[DFT-r2SCAN] Cd2HgSTe2 [Cm]: theoretical minimum vertical band gap = 0.478 eV
[PET-MAD-S 1.6 (machine-learned potential)] monoclinic Al2 B1 N3 [Cc, monoclinic], +1% biaxial strain parallel to (100): strain energy = 3.081 meV/atom, average in-plane stress (tensile positive) = 5.539 GPa
[MACE-MPA-0 (machine-learned potential)] monoclinic Cu1 O2 Y1 [C2/m, monoclinic]: volume per atom = 15.9 Å^3/atom
[SevenNet-l3i5 (machine-learned potential)] tetragonal Rh1 V4 [I4/m, tetragonal], lattice fixed to that of Ta₄Rh (remark: doubtful: it relaxed to a cell whose proportions differ from the given one's by over 8%): softest optical mode frequency at q = 0 (negative if unstable) = -99.96 cm^-1
[DFT (LDA)] tetragonal Cu1 In1 Mg2 S4 [I4̄2m, tetragonal] (remark: doubtful): direction-averaged optical dielectric constant = 6.402, n_avg (long-wavelength limit, mean over directions) = 2.530
[DFT-PBEsol] Pt4Ag [R-3m]: softest optical mode frequency at q = 0 (negative if unstable) = 35.75 cm^-1
[DFT (LDA)] monoclinic Ag1 Bi2 Cu1 O4 [C2/m, monoclinic]: volume per atom = 17.0 Å^3/atom
[DFT-PBEsol] trigonal La1 Mn2 Sb2 [P3̄m1, trigonal]: incompressibility = 63 GPa
[DFT-PBEsol] CoNi5Al2 [I4/mmm]: E_f = -0.39 eV per atom
[DFT-PBEsol] rhombohedral BiAlO₃, +2.25% shear, axes [11̄00] and [112̄0]: strain energy = 1.615 meV/atom, shear stress σs = 2.089 GPa
[DFT-r2SCAN] trigonal Hf6 N2 O1 [P3̄1m, trigonal], under an applied pressure of 7.5 GPa (remark: without LO-TO splitting): maximum zone-center phonon frequency (no LO-TO splitting) = 551 cm^-1
[DFT-r2SCAN] BaAu2 [P6/mmm]: volume per atom = 28.3 Å^3/atom; vs experiment: volume = 27.44 Å³/atom (diffraction)
[DFT-HSE06] Mg3Pt2Au [P4/mmm], -1.5% biaxial strain in the (110) plane (remark: without LO-TO splitting): maximum zone-center phonon frequency (no LO-TO splitting) = 327 cm^-1
[AM05] cubic Ba2 O6 Sb1 Sc1 [Fm3̄m, cubic], +2.25% (001) biaxial strain, out-of-plane dimension fixed: direction-averaged optical dielectric constant = 4.580, n_avg (long-wavelength limit, mean over directions) = 2.140, double refraction (ne − no) = 0.006
[DFT-HSE06] trigonal As1 Ga3 P2 [P3m1, trigonal], +3% (0001) biaxial strain, out-of-plane dimension fixed: theoretical minimum vertical band gap = 1.639 eV
[DFT-HSE06] tetragonal Al2 Ga1 N3 [I4̄m2, tetragonal]: theoretical minimum vertical band gap = 4.585 eV; vs experiment: Al2 Ga1 N3 (alloy, P63mc): band gap = 4.87 eV (film, optical transmittance and reflectance)
[PBEsol0] tetragonal Ag2 Mg1 Si1 Te4 [I4̄2m, tetragonal]: theoretical minimum vertical band gap = 1.965 eV
[DFT-r2SCAN] hexagonal Co1 Si1 V1 [P6₃mc, hexagonal]: volume per atom = 12.1 Å^3/atom; vs experiment: Co1 Si1 V1 (Pnma): volume = 12.23 Å³/atom (293 K, diffraction)
[r2SCAN+D3(BJ)] monoclinic H1 Li1 Se1 [Cc, monoclinic]: theoretical energy band gap = 3.26 eV
[DFT-PBEsol] trigonal Lu1 O6 Y3 [P3m1, trigonal]: volume per atom = 13.1 Å^3/atom
[DFT-r2SCAN] B1 GaN, uniaxial strain ∥ [001]: +2%: theoretical minimum vertical band gap = 3.092 eV; vs experiment: unstrained GaN (P63mc): band gap = 3.36 eV (300 K, direct)
[DFT (LDA)] monoclinic Hg1 Te3 Zn2 [C2, monoclinic]: E_f = -0.20 eV per atom
[DFT-PBEsol] rhombohedral Ga1 In1 N5 Sc3 [R3m, rhombohedral]: volume per atom = 11.1 Å^3/atom
[PET-OMat-S (machine-learned potential)] Zr5Cd [Cmmm]: softest optical mode frequency at q = 0 (negative if unstable) = 98.86 cm^-1
[r2SCAN0] tetragonal As2 Ba2 Ca2 O1 [I4/mmm, tetragonal]: theoretical energy band gap = 1.99 eV
[DFT-PBEsol] monoclinic Cd3 Ga1 In2 P3 Se3 [Cm, monoclinic], +1.6% (010) biaxial strain, out-of-plane dimension fixed (remark: without LO-TO splitting): maximum zone-center phonon frequency (no LO-TO splitting) = 329 cm^-1
[DFT-PBEsol] BaLiIn3 [I-4m2]: single-crystal elastic constant C33 = 64.94 GPa, single-crystal elastic constant C44 = 25.48 GPa, νH = 0.231, polycrystalline longitudinal elastic wave velocity vl = 3.416 km/s, transverse elastic wave velocity in the polycrystal = 2.021 km/s, θD^el = 219.8 K
[GW (G₀W₀@HSE06)] AlSbO4 [Cmcm], on the lattice of AlAsO4: theoretical minimum vertical band gap = 4.464 eV
[DFT-PBEsol] tetragonal As4 Be1 Cd1 Si2 [I4̄, tetragonal], uniaxial strain ∥ [001]: -0.75%: strain energy = 0.284 meV/atom, uniaxial stress (+ tensile, − compressive) = -0.570 GPa
[RPA@r2SCAN] tetragonal Ag1 Ga1 Se2 [P4̄m2, tetragonal]: E_f = -0.51 eV per atom; vs experiment: Ag1 Ga1 Se2 (I-42d): formation enthalpy = -239.4 kJ/mol (298 K, EMF)
[HSE12] PbSiO4 [P2221]: theoretical energy band gap = 3.54 eV
[r2SCAN+D3(BJ)] KNO₃-III, +0.5% biaxial strain parallel to (101̄0): volume per atom = 14.5 Å^3/atom; vs experiment: unstrained KNO3 (R3m): volume = 15.92 Å³/atom (diffraction)